Simulation summary

1. Cr2FeIr8 (C2/m): DFT-r2SCAN largest spin magnetic moment in an atom-centered sphere 3.16 μB
2. Cr2S4V (Pbam): DFT-r2SCAN largest spin magnetic moment in an atom-centered sphere 2.70 μB, altermagnetic stabilisation energy, min E_other − min EAM -28 meV per magnetic atom
3. AcCe2Cs3S6 (C2/m): r²SCAN+rVV10 largest spin magnetic moment in an atom-centered sphere 1.00 μB
4. CGd2O7Si (P-1): DFT-r2SCAN largest spin magnetic moment in an atom-centered sphere 6.88 μB
5. α-PdTi: DFT-r2SCAN largest spin magnetic moment in an atom-centered sphere 0.70 μB
6. SrNpO3 (Imma): r²SCAN+U largest spin magnetic moment in an atom-centered sphere 2.60 μB, mean spin splitting ⟨ΔEs⟩ of the filled bands (topmost 1 eV) 0.015 eV, mean spin-splitting energy over the first 1 eV of the unoccupied bands 0.021 eV, altermagnetic stabilisation energy, min E_other − min EAM 0.6 meV per magnetic atom
7. FeNa3O4 (P2/c): r²SCAN+U largest spin magnetic moment in an atom-centered sphere 2.69 μB
8. Co2ScSn (P6_3/mmc): DFT-r2SCAN largest spin magnetic moment in an atom-centered sphere 1.35 μB, altermagnetic stabilisation energy, min E_other − min EAM -137 meV per magnetic atom; vs lab value: Co2ScSn (Fm-3m): ordered moment 0.55 μB (for Co, magnetization at 5 K)
9. Cs2PaPu2Se6 (C2/m): r²SCAN+rVV10 largest spin magnetic moment in an atom-centered sphere 4.83 μB
10. Nb2Mn3Co (P63/mmc): DFT-r2SCAN largest spin magnetic moment in an atom-centered sphere 2.76 μB, altermagnetic stabilisation energy, min E_other − min EAM -72 meV per magnetic atom
11. Cu3GeMn2 (P6_3/mmc): DFT-r2SCAN largest spin magnetic moment in an atom-centered sphere 4.10 μB, altermagnetic stabilisation energy, min E_other − min EAM -70 meV per magnetic atom
12. Sr2YNi2AlO7 (Ima2): r²SCAN+U largest spin magnetic moment in an atom-centered sphere 1.61 μB, altermagnetic stabilisation energy, min E_other − min EAM -1.0 meV per magnetic atom
13. AuCo2La5 (I4/mcm): DFT-r2SCAN largest spin magnetic moment in an atom-centered sphere 1.03 μB, altermagnetic stabilisation energy, min E_other − min EAM -31 meV per magnetic atom
14. FeIrZn (Cmcm): DFT-r2SCAN largest spin magnetic moment in an atom-centered sphere 3.10 μB
15. MnO3Zn (C2/m): r²SCAN+U largest spin magnetic moment in an atom-centered sphere 2.64 μB
16. FeHf3N (Cmcm): DFT-r2SCAN largest spin magnetic moment in an atom-centered sphere 1.65 μB